MgAl2S4 (space group Pc) (start: HSE06) was studied in GW (G0W0@HSE06), where its calculated energy band gap equals 5.92 eV. As measured, MgAl2S4 (Pnma) has a band gap of 4.33 eV (single crystal, 13 K, optical absorption).